Formula  Symmetry  System  Theory  Remark  Computed minimum vertical band gap [eV]  experiment
rhombohedral AlB$_6$N$_4$P$_3$  R3m, no. 160  +3% biaxial strain parallel to (0001)  GGA-PBEsol  doubtful: the gap is so narrow that the bands may be crossed or inverted  0.834  -
monoclinic gallium sesquioxide  -  +2% axial strain in the [010] direction  evGW0@r2SCAN  -  4.615  unstrained Ga2O3 (β, C2/m): smallest direct gap = 4.9 eV (ARPES)
tetragonal CsRbCa$_2$Sb$_2$  P4mm, no. 99  in the CsRbCa$_2$Bi$_2$ lattice  r2SCAN+SOC  -  1.885  -
orthorhombic magnesium silicon nitride  -  -0.8% biaxial strain parallel to (001)  HSE  -  6.075  MgSiN2 (Pna21): smallest direct gap = 6.35 eV (film, optical transmittance)
monoclinic Mg$_2$CdZnSe$_4$  Cm, no. 8  -0.8% biaxial strain parallel to (001)  GLLB-SC  -  2.967  -
KInMo2O8  P-3m1  -  HSE  -  5.822  -
rhombohedral CsRbK$_2$ZnSb$_2$  R3m, no. 160  -  M05-2X  -  3.198  -
tetragonal Cu$_2$HgSiSe$_4$  I-42m, no. 121  -4.5% (001) biaxial strain, out-of-plane dimension fixed  PBEsol+D3(BJ)  -  0.463  -
NaAgCdGeSe4  I-4  -0.5% uniaxial strain along [100]  GW (G0W0 from HSE06)  -  2.234  -
orthorhombic ordered Sn$_{0.2}$Si$_{0.8}$  Imm2, no. 44  in the GeSi$_4$ lattice  DFT-LDA  doubtful: the gap is so narrow that the bands may be crossed or inverted  0.245  -
chalcopyrite silver gallium disulfide  I-42d, no. 122  -  HSE  -  2.233  band gap = 2.73 eV
monoclinic InAlB$_2$N$_4$  Pm, no. 6  -2.25% axial strain in the [001] direction  r²SCAN  -  2.807  -